compound & symmetry & system & functional & remark & result & experimental value \\
\hline
pyrite-type ZnSe$_{2}$ & Pa$\bar{3}$ & - & SCAN+rVV10 & - & formation energy -0.39 eV/atom & - \\
Ti$_{2}$NbCoIr$_{2}$Al$_{6}$ & Amm2 & - & DFT (PBEsol) & - & formation energy -0.60 eV/atom & - \\
KInS & P2$_{1}$/m & - & DFT-LDA & doubtful: it relaxed to a cell whose proportions differ from the given one's by over 8% & elastic Debye temperature 220.1 K & - \\
BaCdGa & P6$_{3}$/mmc & - & HSE06 hybrid DFT & - & formation energy -0.35 eV/atom & - \\
NbGa & Cmcm & - & DFT-LDA & - & density of states within about 0.2 eV of the Fermi level 0.265 states/eV per atom; mean Fermi velocity 4.315 10⁵ m/s & - \\
Hf$_{2}$TiSb & P4/mmm & - & PET-OMat-S (machine-learned potential) & - & formation energy -0.29 eV/atom & - \\
Li$_{2}$MgCdBiSb & Pmm2 & +1.8% shear strain between [001] and [100] & r2SCAN+SOC & - & energy relative to the unstrained cell 0.716 meV/atom; shear stress 0.501 GPa & - \\
Au2NaAg5 & Cmmm & - & r2SCAN meta-GGA & - & volume 17.7 Å³/atom & - \\
ZnTiPt6 & P4/mmm & - & SevenNet-0 (machine-learned potential) & - & shear modulus (Hill average) 46.53 GPa; Young's modulus (Hill average) 130.0 GPa; elastic constant C11 258.9 GPa; elastic constant C12 185.0 GPa; elastic constant C13 186.6 GPa; elastic constant C33 249.6 GPa & - \\
ordered K0.25Rb0.75BrF & Amm2, #38 & - & SG4 & - & hole mass (harmonic mean over directions) 2.061 m_e & - \\
KIrTe$_{2}$ & P$\bar{3}$m1 & - & optB88-vdW & - & lowest optical phonon at the zone centre (negative if imaginary) 91.49 cm⁻¹ & - \\
Ti$_{4}$RhPd & P4/mmm & - & WC & - & formation energy -0.55 eV/atom & - \\
TaWMoC$_{3}$ & R3 & - & PET-OMAD-S (machine-learned potential) & - & formation energy -0.29 eV/atom & - \\
CuPS & Pnma & - & PBEsol+D3(BJ) & doubtful: it includes the strain energy of another functional's geometry & formation energy -0.26 eV/atom & - \\
GaAsO$_{3}$ & R3m & - & DFT (PBEsol) & - & static dielectric constant 10.1 & - \\
cubic TiC & - & +1% uniaxial strain along [111] & r2SCAN meta-GGA & - & volume 10.2 Å³/atom & unstrained TiC (Fm-3m): volume = 10.13 Å³/atom (diffraction) \\
WTi$_{5}$ & R32 & - & MACE-MPA-0 (machine-learned potential) & without LO-TO splitting & highest zone-center phonon frequency 230 cm-1 & - \\
Nb$_{2}$WAl$_{3}$ & R$\bar{3}$m & - & HSE06 hybrid DFT & - & volume 16.1 Å³/atom & - \\
CaMgTl$_{2}$Cl$_{6}$ & R$\bar{3}$ & - & N12 & - & mean electronic relative permittivity 3.383; long-wavelength refractive index (mean over directions) 1.839; birefringence (extraordinary less ordinary index) -0.031 & - \\
Cu$_{2}$CdSiS$_{4}$ & Pc & - & r2SCAN+rVV10 & - & hole mass (harmonic mean over directions) 0.708 m_e & - \\
GaAlInB$_{2}$N$_{5}$ & Cm & -0.8% biaxial strain in the (001) plane & DFT (PBEsol) & without LO-TO splitting & highest zone-center phonon frequency 1002 cm-1 & - \\
TiAlMoNi & Cmm2 & - & EAM (force field) & doubtful: the cell is unstable against strain in DFT & shear modulus (Hill average) 38.47 GPa; Young's modulus (Hill average) 103.9 GPa; Poisson's ratio (Hill average) 0.350; longitudinal speed of sound in a polycrystal 5.211 km/s; transverse speed of sound in a polycrystal 2.500 km/s; elastic Debye temperature 335.8 K & - \\
ScGaAlN$_{3}$ & I4mm & +3% biaxial strain in the (110) plane & DFT (PBEsol) & without LO-TO splitting & highest zone-center phonon frequency 664 cm-1 & - \\
In$_{2}$GaAlP$_{4}$ & P3m1 & at 4 GPa & DFT (PBEsol) & without LO-TO splitting & highest zone-center phonon frequency 457 cm-1 & - \\
CsK$_{2}$TlCl$_{4}$ & P2/m & +2.4% biaxial strain in the (001) plane, other dimensions held & DFT (PBEsol) & without LO-TO splitting & highest zone-center phonon frequency 144 cm-1 & - \\
CdZn3Hg2S5Se & Cm & - & HSE06 hybrid DFT & - & density 5.660 g/cm³; mean distance to the nearest neighbour 2.434 Å; lattice constant a 17.72 Å; lattice constant b 4.011 Å; lattice constant c 8.048 Å; β of the conventional cell 103.2 ° & - \\
In$_{3}$Ga$_{2}$AsSb$_{4}$ & R3m & - & HISS & - & theoretical smallest direct gap 0.311 eV & - \\
Co$_{3}$Ag$_{2}$Cu$_{3}$ & P3m1 & - & HSE12s & doubtful: the cell isn't fully relaxed & volume 14.2 Å³/atom & - \\
MnGaGe & P4/nmm & -1.6% uniaxial strain along [100] & MACE-MPA-0 (machine-learned potential) & - & volume 14.8 Å³/atom & - \\
Ta$_{3}$W$_{2}$Mo & P2/m & - & EAM (force field) & - & shear modulus (Hill average) 99.30 GPa; Young's modulus (Hill average) 261.6 GPa; Poisson's ratio (Hill average) 0.317; longitudinal speed of sound in a polycrystal 4.732 km/s; transverse speed of sound in a polycrystal 2.448 km/s; elastic Debye temperature 318.5 K & - \\
CaAl$_{2}$O$_{4}$ & P2$_{1}$/m & - & r2SCAN+D3(BJ) & - & static dielectric constant 9.6 & - \\
Si$_{2}$N$_{2}$O & Cmc2$_{1}$ & - & r2SCAN meta-GGA & - & lowest optical phonon at the zone centre (negative if imaginary) 184.4 cm⁻¹; mean lattice thermal conductivity at 300 K 93.80 W/(m K); mean lattice thermal conductivity at 300 K with a single isotope of each element 95.42 W/(m K) & - \\